crystal; symmetry; case; experimental value; theory; remark; result
CGe3Si2Ta2; Cmm2; -; -; DFT (r2SCAN); -; volume 17.4 Å³ per atom
TiAgSi2; P4/nmm; -; -; hybrid DFT (HSE06); -; formation energy -0.21 eV per atom
Al3As3Ga3PSb2; Cm; under uniaxial strain of -3% in the [100] direction; -; DFT (r2SCAN); -; "hole mass (harmonic mean over directions) 0.188 m_e; energy relative to the unstrained cell 7.933 meV/atom; uniaxial stress, positive in tension -3.410 GPa"
CGaMnV; P-3m1; -; -; DFT-PBEsol; -; volume 11.3 Å³ per atom
CdH6Sr2; P-3m1; -; -; SevenNet-0 (machine-learned potential); -; "shear modulus (Hill average) 20.79 GPa; Young's modulus (Hill average) 53.52 GPa; elastic constant C11 72.82 GPa; elastic constant C12 30.73 GPa; elastic constant C13 28.40 GPa; elastic constant C33 58.81 GPa"
AlAu6La2; P-3m1; under uniaxial strain of +1.6% in the [0001] direction; -; DFT (r2SCAN); -; "density of states within about 0.2 eV of the Fermi level 0.423 states/eV per atom; uniaxial stress, positive in tension 0.884 GPa"
SnBr2; P-3m1; on the lattice of GeBr2; -; BEEF-vdW; -; bulk modulus 22 GPa
sanmartinite (O4WZn); -; -; a = 4.698, b = 5.722, c = 4.928 Å (powder XRD, on the paper's own axes), density = 7.872 g/cm³ (sanmartinite, X-ray density); hybrid DFT (HSE06); -; "lattice constant a 4.704 Å; lattice constant b 5.747 Å; lattice constant c 4.928 Å; density 7.809 g/cm³; mean distance to the nearest neighbour 1.870 Å"
CoMo2; I4/mcm; -; -; DFT-PBEsol; -; lowest optical phonon at the zone centre (negative if imaginary) 109.4 cm⁻¹
Se8Ti3Zr; R-3m; -; -; HSE06+D3(BJ); without LO-TO splitting; highest zone-center phonon frequency 326 cm⁻¹
hexagonal FeGe; P6/mmm; under uniaxial strain of -3% in the [0001] direction; unstrained FeGe (hexagonal kagome (CoSn type), P6/mmm): band gap = 0 eV (metallic, no gap); PBEsol+DMFT; -; calculated band gap 0.00 eV
GaIn3Se4; P3m1; uniaxially strained by -2.4% along [11-20], zero transverse strain; -; PBE0@PBE; -; calculated band gap 1.89 eV
AgAl6Cu3; P3m1; -; -; WC; -; density of states within about 0.2 eV of the Fermi level 0.266 states/eV per atom
Al3Cu3Ru; R3m; -; -; PET-OMat-S (machine-learned potential); -; volume 13.7 Å³ per atom
O8Ti3V; Pm; -; -; MS1; -; largest spin moment on one atom 0.960 μB
V2Pd2GeSi; Pmc21; -; -; DFT (r2SCAN); -; bulk modulus 130 GPa
NiRhF6; P-31c; -; -; MACE-MPA-0 (machine-learned potential); without LO-TO splitting; highest zone-center phonon frequency 583 cm⁻¹
Al4Co4TaTi3; Pmm2; -; -; DFT (r2SCAN); -; longest distance from Ta to its first shell of neighbours 2.831 Å
AuTa4; Fmmm; -; -; DFT-PBEsol; -; volume 17.5 Å³ per atom
BaO8S2Zn; P-3; -; -; DFT-PBEsol; -; formation energy -1.95 eV per atom
Br4HgPbTl2; C2/m; -1.5% equibiaxial strain in (100), other strain components zero; -; DFT-PBEsol; -; mean electron effective mass 0.28 electron masses
Au4CoY5; P4/mmm; -; -; PBEsol+DMFT; -; "largest lasting moment of a d shell in the paramagnet 0.727 μB; largest instantaneous moment of a d shell 1.586 μB; mass enhancement of the quasiparticles 1.527"
CoMoRu2; Pmm2; -; -; SOGGA; -; formation energy 0.00 eV per atom
post-perovskite MgO3Si; -; -3% equibiaxial strain in (001), other strain components zero; unstrained MgO3Si (clinoenstatite): refractive index = 1.66 (at 589 nm, single listed index); hybrid DFT (HSE06); -; "onset of strong absorption (10 per μm) 9.449 eV; reflectance at 589 nm 6.683 %; refractive index at 589 nm 1.697; extinction coefficient at 589 nm 0.000; refractive index at 193 nm 1.803; extinction coefficient at 193 nm 0.000"